Compound & Symmetry & Case & Method & Remark & Result & measured \\
\hline
GeSe & P63mc & - & hybrid DFT (HSE06) & - & calculated least direct gap 2.33 eV & GeSe (Pnma): smallest direct gap = 1.15 eV (single crystal, room-temperature absorption) \\
Li2Cs3F5 & I4/mmm & - & DD-r2SCANH with spin-orbit coupling & - & excess of the least direct gap over the band gap by DD-r2SCANH 0.08 eV & - \\
ZrMgSc2Sb4 & I4/mmm & H in an interstitial position & DFT (r2SCAN) & - & binding energy of one added H atom -0.82 eV; volume that one added H atom takes up -1.3 Å³; change of the cell's net moment with one H atom added 0.00 μB & - \\
InSrS2F & Pmmn & - & r2SCAN+rVV10 & - & calculated band gap 1.18 eV & - \\
HfNF & R-3m & - & DFT (r2SCAN) & - & shear modulus 69 GPa; Young's modulus 186 GPa & - \\
SnNa2Se2 & Pnma & - & r2SCAN+rVV10 & - & volume 26.9 Å³ per atom & - \\
BaCsI3 & Cmcm & - & r2SCAN+rVV10 & - & volume 50.6 Å³ per atom & - \\
MoTe2, doped with 10^20.1 cm⁻³ Sb, grown at 800 °C with anion share 0 & - & - & HSE06 defect energies with mass action & - & log10 of the holes per cm³ 18.85; supersaturation 0.144 eV & - \\
AgThAsO & P4/nmm & - & HSE06+D3 & - & volume 17.4 Å³ per atom & - \\
(10-12)-oriented SnAuY surface & P63mc & - & r2SCAN+rVV10 & - & surface energy 1.28 J/m² & - \\
SnTi7Pb2O20 & P2/c & - & hybrid DFT (HSE06) & - & calculated least direct gap 3.56 eV & - \\
ZrLi2TeO6 & R3 & - & DFT (r2SCAN) & - & net magnetic moment 0.00 μB per atom & - \\
BaZn & R-3m & - & optB86b-vdW & - & density 4.48 g/cm³; states at Fermi level 0.61 per eV per atom & - \\
H/Ge1Si2/H (strain ε = −1%, electron density ns = 1.5×10¹³ cm⁻²) & - & - & VASP (PBE, rigid bands) & - & Stark shift of the gap 90 meV; gate voltage 2.12 V; capacitance-equivalent thickness 1.70 nm & - \\
(10-11)-oriented CuSrSi surface & P63/mmc & - & r2SCAN+rVV10 & - & surface energy 1.16 J/m² & - \\
TaSc3N4 & Pm-3m & - & DFT (r2SCAN) & - & calculated band gap 0.00 eV & - \\
Eu2SF2 & P-3m1 & - & DFT (r2SCAN) & the magnetic order is undecided & largest atomic moment 6.72 μB; magnetisation 1.63 T; lead of parallel spins over the best other order 0.0 meV per magnetic atom & - \\
Si: the Si(001) surface with 1 C, 1 O and 1 H added, structure a9891e & - & - & our DFT code (PBEsol) & - & energy from the start -1.72 eV & - \\
CH4/MgO(001) (Ca site) & - & - & CCSD(T) embedded in MP2 and periodic PBE-D3 & - & binding energy 0.170 eV & - \\
(0 1 3)-oriented PtRhSb surface & Pnma & - & RPBE & - & adsorption energy of H by RPBE -0.43 eV; adsorption energy of CH3 by RPBE 0.69 eV; adsorption energy of H less that of CH3 by RPBE -1.11 eV & - \\
RuScGe & P-62m & - & DFT (r2SCAN) & - & net magnetic moment 0.00 μB per atom & - \\
Ni3Ta2Si Laves phase & - & - & DFT (r2SCAN) & - & formation energy -0.51 eV per atom & - \\
(2 1 0)-oriented InIrLa surface & Pnma & - & PET-MAD & - & adsorption energy of whole CH4 by a learned potential, which relaxed the structures -0.29 eV; energy of CH4's fragments side by side by a learned potential, which relaxed the structures -0.32 eV & - \\
(1 0 0)-oriented NiHf5Sb2 surface & I4/mcm & - & DFT (r2SCAN) & - & surface energy 1.29 J/m² & - \\
Na2KSb & Fm-3m & - & DFT (r2SCAN) & - & net magnetic moment 0.00 μB per atom & - \\
Zn3Cu2Ni & P4/mmm & - & DFT (r2SCAN) & - & calculated band gap 0.00 eV & - \\
LiBaHTe & P3m1 & compare: mixture & DFT (PBE) & - & band gap in PBE 2.38 eV & - \\
RuAsSe & P21/c & - & hybrid DFT (HSE06) & - & calculated least direct gap 1.60 eV & - \\
MgAl2Si2 & P-3m1 & - & DFT (r2SCAN) & - & net magnetic moment 0.00 μB per atom & - \\
SiC: 4H-SiC with 3 Si added and 2 C removed, structure 8c64a4 & - & - & DFT (r2SCAN) & - & energy from the start -2.49 eV & - \\
Zr3PbSi4O16 & C222 & - & r2SCAN+rVV10 & - & formation energy -3.10 eV per atom & - \\
10 um, 1E16/cm3 doped 3C-GaP drift region & - & - & DFT (PBEsol) & - & energy above the binaries 0.0 meV per atom & - \\